Simulation summary

At the PET-OMAD-S (machine-learned potential) level, La5Ag4Zn [P4/mmm] (remark: doubtful: it relaxed to a cell whose proportions differ from the given one's by over 8%) shows a shear modulus (Hill average) of 10.65 GPa, a Young's modulus (Hill average) of 29.90 GPa, an elastic constant C11 of 64.02 GPa, an elastic constant C12 of 55.77 GPa, an elastic constant C13 of 49.49 GPa and an elastic constant C33 of 49.45 GPa. At the DFT-LDA level, TaIr2Co [Amm2] (on the lattice of MoIr2Co) shows a density of states within about 0.2 eV of the Fermi level of 0.586 states/eV per atom. According to r2SCAN+D3(BJ), Kr [Fm-3m] has a bulk modulus of 3 GPa. Measurements on Kr (fcc, Fm-3m) find a bulk modulus of 3.5 GPa (0 K, adiabatic). According to optB86b-vdW, NiPdIn2 [Pmm2] has a computed band gap of 0.00 eV. At the HSE06 hybrid DFT level, La2MnPd3P4 [P-4m2] (remark: not the ground state; doubtful) shows a volume of 18.1 Å³/atom. At the SOGGA level, TaB [Cmcm] (-0.5% biaxial strain parallel to (001)) shows a computed band gap of 0.00 eV. In the lab, unstrained TaB (Cmcm) shows a band gap of 0 eV (a metal, no gap). According to HSE06 hybrid DFT, Mg4Au8Al3Si [Pm-3m] has a density of states within about 0.4 eV of the Fermi level of 0.228 states/eV per atom. At the r2SCAN meta-GGA level, Al2GaP2As [I4mm] (+1% biaxial strain parallel to (110)) shows a lattice constant a of 3.637 Å, a lattice constant c of 15.63 Å, a density of 4.186 g/cm³, a mean distance to the nearest neighbour of 2.542 Å, a shortest distance from P to its first shell of neighbours of 2.521 Å and a longest distance from P to its first shell of neighbours of 2.598 Å. According to GGA-PBEsol, Y2Pt3PdSn2 [P3m1] has a density of states within about 0.2 eV of the Fermi level of 0.447 states/eV per atom, a shear modulus (Hill average) of 55.07 GPa, a Young's modulus (Hill average) of 145.9 GPa, an elastic constant C11 of 229.6 GPa, an elastic constant C12 of 121.8 GPa and an elastic constant C13 of 88.98 GPa. At the r2SCAN meta-GGA level, AgCu2GaS4 [Pmn21] (-1% uniaxial strain along [001]) shows a lattice constant a of 7.633 Å, a lattice constant b of 6.430 Å, a lattice constant c of 6.255 Å, a density of 4.683 g/cm³, a mean distance to the nearest neighbour of 2.288 Å and a shortest distance from Ga to its first shell of neighbours of 2.280 Å. At the GGA-PBEsol level, RaNiCl6 [R-3m] shows a shear modulus (Hill average) of 9.57 GPa, a Young's modulus (Hill average) of 25.65 GPa, an elastic constant C11 of 35.35 GPa, an elastic constant C12 of 17.92 GPa, an elastic constant C13 of 18.17 GPa and an elastic constant C33 of 71.76 GPa. At the HSE06+D3(BJ) level, C10H4N2S2 [P2_1/c] (+1% biaxial strain parallel to (010)) shows a computed smallest direct gap of 2.730 eV, a hole mass (harmonic mean over directions) of 2.714 m_e, an energy relative to the unstrained cell of 0.135 meV/atom and a mean in-plane stress, positive in tension of 0.135 GPa. At the PBEsol+D3(BJ) level, Mg2Zn5S7 [R3m] (remark: doubtful: it includes the strain energy of another functional's geometry) shows a formation energy of -1.02 eV/atom. At the WC level, PbGeSi [P-3m1] (+2.4% biaxial strain parallel to (0001)) shows a density of states within about 0.2 eV of the Fermi level of 0.511 states/eV per atom. According to HSE06 hybrid DFT, UAu2Si2 [P4/nmm] (remark: not the ground state) has a density of states within about 0.2 eV of the Fermi level of 0.346 states/eV per atom, a spin polarisation near the Fermi level of 37.93 % and a largest spin moment on one atom of 2.265 μB. In experiments on UAu2Si2 (I4/mmm), the ordered moment is 0.9 μB (for U, give or take 0.1, in an up-up-down pattern of equal moments, at 2 K, by neutron diffraction and magnetisation, on a single crystal). According to GGA-PBEsol, CoPtAgAl3 [I4/mmm] has an elastic constant C13 of 139.3 GPa, an elastic constant C33 of 155.4 GPa, an elastic constant C44 of 74.49 GPa, a largest spin moment on one atom of 0.739 μB, a Poisson's ratio (Hill average) of 0.359 and a longitudinal speed of sound in a polycrystal of 4.882 km/s.